Calculated properties

Compound	Symmetry	System	experimental value	Theory	Remark	Result
wurtzite GaP	-	+2% isotropic strain within the (10-10) plane	-	CHGNet 0.3.0 (machine-learned potential)	-	elastic strain energy 4.652 meV per atom; avg. in-plane stress (+ = tension) 1.610 GPa
delafossite CuInO2	R-3m	-	-	GGA-PBEsol	doubtful	direction-averaged hole mass m_h (harmonic mean) 3.083 m₀
tetragonal Cl4Cs5I	P4/mmm	-	-	PET-OMAD-S (machine-learned potential)	-	lowest Γ-point phonon frequency excluding acoustic modes (imaginary reported as negative) -37.42 cm^-1
AlSb	-	1.5 GPa	AlSb (F-43m) at ambient pressure: volume = 28.86 Å³/atom (diffraction)	PET-OMat-S (machine-learned potential)	-	volume per atom 29.4 Å^3/atom
tetragonal As2Au3In3N2	P4mm	-	-	r²SCAN	-	theoretical band gap E_g 0.00 eV
rhombohedral As2Ga3In4P5	R3m	-	-	GGA-PBEsol	-	a-axis lattice constant 4.069 angstrom; lattice constant c 69.92 angstrom; calculated density 4.837 g/cm3; mean NN distance 2.470 angstrom
hexagonal GePd2	P6_3/mmc	-	-	SCAN	-	D(E) averaged from about 0.2 eV below to about 0.2 eV above E_F 0.462 states/eV per atom
hexagonal MoReSe4	P-6m2	-	-	rev-vdW-DF2	-	D(E) averaged from about 0.2 eV below to about 0.2 eV above E_F 0.589 states/eV per atom; DOS spin polarization near E_F 10.09 %; maximum local spin moment 0.304 μB